Compound  Space group  Case  Method  Mean atomic volume [Å³/atom]  experimental value
bcc potassium  -  uniaxial strain ∥ [110]: -2%  DFT (LDA)  58.3  unstrained K (Im-3m): volume 71.77 Å³/atom (66 K, diffraction)
TiAgNiAl  #99  -  DFT-PBEsol  14.3  -
BeZnS2  #156  uniaxial strain ∥ [0001]: +2%  DFT (LDA)  16.4  -
SrAl2Ga2  #164  -  PET-MAD-S 1.6 (machine-learned potential)  24.0  -
AlAs (aluminum arsenide)  -  uniaxial strain ∥ [001]: +1%  DFT-r2SCAN  22.9  unstrained AlAs (F-43m): volume 22.67 Å³/atom (diffraction)
cubic barium fluoride  -  under an applied pressure of 6 GPa  PET-OMAD-S+D3(BJ) (machine-learned potential)  17.6  BaF2 (Fm-3m) at ambient pressure: volume 19.86 Å³/atom (diffraction)
LiZnP  F-43m  -1.5% uniaxial strain along [111]  r2SCAN+rVV10  15.2  unstrained LiZnP (F-43m): volume 16.08 Å³/atom (diffraction)
LiNbO2  P63/mmc  at 16 GPa  vdW-DF-cx  8.8  LiNbO2 (P63/mmc) at ambient pressure: volume 9.66 Å³/atom (diffraction)
zinc-blende ZnS  -  uniaxial strain ∥ [110]: +2%  MACE-MPA-0 (machine-learned potential)  20.4  unstrained ZnS (F-43m): volume 20.51 Å³/atom (diffraction)
B2 CoAl  Pm-3m  -  DFT (LDA)  10.9  -
TiVRu2  #225  -  DFT-PBE  14.1  -
InP (indium phosphide)  -  biaxially strained by +1.5% in the (111) plane  DFT-PBE  26.9  unstrained InP (F-43m): volume 25.27 Å³/atom (diffraction)
cubic boron phosphide  -  under an applied pressure of 10 GPa  DFT-r2SCAN  11.0  BP (F-43m) at ambient pressure: volume 11.68 Å³/atom (diffraction)
Si (silicon)  -  -  DFT-PBEsol  20.1  volume 20.02 Å³/atom (diffraction)
Li2ZrN2 (lithium zirconium nitride)  #164  biaxially strained by +0.8% in the (0001) plane  DFT (LDA)  9.8  -
vacancy-ordered double perovskite cesium tellurium chloride  #225  -  PET-OMat-S (machine-learned potential)  35.5  volume 31.65 Å³/atom (diffraction)
1T-tin disulfide  -  biaxially strained by -2% in the (0001) plane  r2SCAN+D3(BJ)  22.3  -
WMoCSi  #156  -  PBE+SOC  12.6  -
ordered Cd0.5Zn0.5Se  #156  -  DFT-PBEsol  25.3  -
CsCl-type YZn  -  -  DFT-PBEsol  21.8  volume 22.90 Å³/atom (diffraction)
fcc lithium  -  -  DFT-PBE  20.3  volume 21.35 Å³/atom (diffraction)
GaSb (gallium antimonide)  -  -  DFT-PBEsol  28.6  -
NiCu3  P-6m2  -  DFT-PBE  11.6  -
cubic lithium antimonide  -  biaxially strained by -0.8% in the (001) plane  DFT-r2SCAN  17.3  unstrained Li3Sb (Fm-3m): volume 17.64 Å³/atom (diffraction)
AlBN2  #115  -  PET-MAD-S 1.6 (machine-learned potential)  8.0  -
zinc-blende BeSe  F-43m  +2.4% uniaxial strain along [110]  DFT-PBE  17.6  -
InI  Cmcm  at 2 GPa  DFT (LDA)  30.8  InI (Cmcm) at ambient pressure: volume 37.20 Å³/atom (diffraction)
LuTiRu2  #225  -  DFT (LDA)  15.4  -
Ba2ZnN2  #139  -  TPSS  22.5  volume 22.51 Å³/atom (diffraction)
Mo (molybdenum)  -  under an applied pressure of 2.5 GPa  DFT-PBEsol  15.2  Mo (Im-3m) at ambient pressure: volume 15.57 Å³/atom (diffraction)
Heusler ScPd2In  #225  -  DFT-PBEsol  17.1  -
zinc-blende boron nitride  -  biaxially strained by +1% in the (110) plane  PET-OMat-S (machine-learned potential)  6.0  unstrained BN (F-43m): volume 5.91 Å³/atom (diffraction)